{"compound": "tetragonal tantalum monophosphide", "space_group": "I4₁md, #109", "system": "(100) in-plane biaxial strain of +3%", "method": "DFT (LDA)", "strain energy [meV/atom]": 28.31, "direction-averaged in-plane stress σ_ip (positive for tension) [GPa]": 9.963}
{"compound": "orthorhombic C₈H₁₀", "space_group": "Pbca, #61", "system": "(100) in-plane biaxial strain of -3%", "method": "HSE06+D3", "remark": "doubtful: two programs disagree under rVV10", "average volume per atom [Å³/atom]": 9.2, "experimental value": "unstrained C8H10 (Pbca): volume 9.77 Å³/atom (150 K, diffraction)"}
{"compound": "beta-MnO2", "space_group": "P42/mnm", "system": "+1.5% biaxial strain in the (001) plane, other dimensions held", "method": "DFT (LDA)", "magnetization M [μB per atom]": 0.00}
{"compound": "InGaAl5P7", "space_group": "R3m", "system": "+2% biaxial strain in the (0001) plane, other dimensions held", "method": "hybrid DFT (HSE06)", "effective mass of electrons [m_0]": 0.34}
{"compound": "PdAu2CuIn2", "space_group": "P3m1", "method": "DFT (PBEsol)", "average volume per atom [Å³/atom]": 17.0}
{"compound": "monoclinic Sn₂SiSe₃S", "space_group": "Cm, #8", "system": "Cm ordering, 39% unlike pairs", "method": "DFT (r2SCAN)", "average volume per atom [Å³/atom]": 30.5}
{"compound": "Ti3VMo4Pd4", "space_group": "P-1", "method": "SevenNet-l3i5 (machine-learned potential)", "average volume per atom [Å³/atom]": 15.6}
{"compound": "triclinic C₆H₂B₂F₂Se₄", "space_group": "P1̄, #2", "method": "r²SCAN+D3(BJ)-ATM", "wavenumber of the lowest-lying optical phonon at the Brillouin zone centre (negative if imaginary) [cm⁻¹]": 29.48, "mean clamped-ion dielectric constant": 3.455, "mean long-wavelength refractive index": 1.859}